Calculated properties

HfO₂ (hafnium oxide) (Pbca, No. 61) | DFT (LDA) | calculated E_gap: 3.78 eV [experimental value: HfO2 (P21/c): band gap = 5.9 eV]